DFT results

crystal	space group	case	functional	volume [Å³ per atom]	experiment
GeIr6Si	I-42m	uniaxial strain ∥ [001]: +0.75%	r2SCAN+SOC	14.0	-
Au2CdSe2SiTe2	C2	-	GGA-PBEsol	26.0	-
MoTa2W2	I4mm	-	optB86b-vdW	16.5	-
Nb2PdSe6	C2/m	-	rVV10	22.9	-
Co5IrNi3	P31m	-	r2SCAN meta-GGA	11.2	-
BaCdGaPd	R3m	uniaxial strain ∥ [0001]: -1%	optB86b-vdW	25.9	-
Bi2O2Se	I4/mmm	-	MS2	18.2	volume = 18.49 Å³/atom (diffraction)
CoCr2	Fd-3m	-1.5% isotropic strain within the (111) plane	PET-MAD-S 1.6 (machine-learned potential)	11.0	-